First-principles data

formula  space group  system  functional  remark  result  measured
tetragonal Al2 Co1 Ni1  P4/mmm, #123  under 3 GPa  PET-OMAD-S (machine-learned potential)  -  lowest q = 0 optical phonon frequency ν_opt (minus sign if imaginary) 187.8 cm^-1  -
rhombohedral N7 Sc5 Y2  R-3m, #166  -  r2SCAN  -  cell length a 3.270 Å; unit-cell parameter c 56.06 Å; mass density 4.803 g/cm3; mean nearest-neighbour distance 2.299 Å; minimum first-shell distance around N 2.285 Å; longest N–neighbour distance in the first coordination sphere 2.380 Å  -
matlockite-type SrFCl  P4/nmm  -2.4% biaxial strain in the (001) plane  PBEsol  doubtful  directionally averaged hole effective mass (harmonic mean) 1.402 m₀  -
monoclinic C2 N4 Nb3 Ta3  Cm, #8  -  PBEsol  -  cell length a 12.09 Å; b-axis length 2.997 Å; unit-cell parameter c 7.517 Å; mass density 11.79 g/cm3; mean nearest-neighbour distance 2.186 Å; angle between the a and c axes of the conventional cell 111.1 °  -
monoclinic ordered Sc0.8Al0.2N  C2/m, #12  -  PET-MAD-S 1.6 (machine-learned potential)  without LO-TO splitting  ω_max(Γ) 668 cm^-1  -
cubic S3 W1  Pm-3m, #221  -  PBE  -  c44 23.11 GPa  -
hexagonal Li1 Na5 Se6  P-62m, #189  under 3 GPa  optB86b-vdW  doubtful: the k-mesh, or the interpolation on it, may be too coarse  density of states within about 0.4 eV of the Fermi energy 0.289 states/eV per atom  -
tetragonal Cl1 Mn2 Sb1  P4mm, #99  -  vdW-DF-cx  -  maximum spin magnetic moment on a single atom 3.680 Bohr magnetons  -
tetragonal Al6 Ta1 Ti1  P4/mmm, #123  (001)-plane biaxial strain: +1%, cell clamped out of plane  r2SCAN  -  density of states within about 0.2 eV of the Fermi energy 0.274 states/eV per atom  -
Hf8O13  R-3  +1.6% biaxial strain in the (10-10) plane  PBE  -  unit-cell parameter c 15.18 Å; mass density 9.001 g/cm3; mean nearest-neighbour distance 2.096 Å; minimum first-shell distance around Hf 2.003 Å; longest Hf–neighbour distance in the first coordination sphere 2.255 Å; out-of-plane strain ε⊥ for the (10-10) orientation -1.591 %  -
Sr2NbTiO6  P4/mmm  -  PBEsol  -  volume per atom 12.4 A^3/atom  -
monoclinic Cd2 Mg1 O4 Zn1  Cm, #8  uniaxial strain ∥ [100]: -2.25%  PBEsol  -  energy difference ΔE with respect to the unstrained lattice 1.707 meV/atom; uniaxial stress σ (positive in tension) -1.674 GPa  -
rock-salt NbC  -  -  PBEsol  -  c44 181.7 GPa; Poisson's ratio (Voigt–Reuss–Hill average) 0.219; longitudinal sound velocity vl (polycrystalline) 8.837 km/s; vt (polycrystal) 5.300 km/s; θD from the mean sound velocity 784.8 K  C44 150 GPa (rock salt, single crystal), Poisson's ratio 0.22 (cubic, 293 K), Debye temperature 761 K (calorimetric, per gram-atom of alloy, low-temperature heat capacity)
rock-salt AgBr  Fm-3m, #225  under 1 GPa  GFN1-xTB (tight binding)  -  volume per atom 24.7 A^3/atom  AgBr (Fm-3m) at ambient pressure: volume 24.04 Å³/atom (diffraction)
ordered AlSe0.5S0.5  -  freestanding sheet  PBE0@PBE  -  computed Eg^dir 4.161 eV  -
monoclinic Pt1 S4 Zr1  P2/m, #10  biaxially strained by +0.8% in the (100) plane  PBEsol  -  computed Eg^dir 0.764 eV  -